Computed values

## ZrWC2 in R-3m, Hf substituting for Zr, 1 in 7
PBEsol results
lattice constant a: 3.167 Å
lattice constant c: 15.55 Å
mean distance from the doped site to its 6 nearest neighbours: 2.279 Å
change in volume per atom: -0.281 %

## CV₂, (10-10) film, ~10 Å thick
PBEsol results
density of states within about 0.2 eV of the Fermi level: 0.868 states/eV per atom

## ordered ZnIn₀.₅Al₁.₅O₄ in Cm, neutral Al monovacancy (site 2 of 3), supercell of 28 atoms
PBE results
mean outward shift of the defect site's first shell of neighbours: 0.309 Å
largest shift of a host atom: 0.903 Å

## GaN (101̄0) surface, 11.0 Å thick
PBEsol results
electron affinity: 4.11 eV
expt.: electron affinity = 4.06 eV ((10-10) face, scanning tunnelling spectroscopy in vacuum)

## RuCoNi in P2₁/m
MACE-MPA-0 (machine-learned potential) results
bulk modulus: 214 GPa

## In4Se3S in Cm
MACE-MPA-0+D3(BJ) (machine-learned potential) results
shear modulus (Hill average): 15.80 GPa
Young's modulus (Hill average): 39.88 GPa
Poisson's ratio (Hill average): 0.262

## Al₆N₃As₂P in P31m
PET-OMAD-S (machine-learned potential) results
formation energy: -0.59 eV per atom

## YAuPb in F-43m
PBE results
volume: 26.9 Å³ per atom
expt.: volume = 25.39 Å³/atom (diffraction)

## NiAs-type CrSb in P63/mmc, (11-20) surface, 8.0 Å film
PBEsol results
work function: 4.53 eV

## HfNi3 in P63/mmc, (0001) surface, 6.4 Å film
PBE results
remark: doubtful
density of states within about 0.2 eV of the Fermi level: 0.769 states/eV per atom

## Ge₅Si (010) surface in Imm2, slab thickness 18.2 Å, H-passivated
r2SCAN results
ionization potential: 4.52 eV

## orthorhombic BaCl2 in Pnma, (001) surface, 18.7 Å film
PBEsol results
ionization potential: 6.56 eV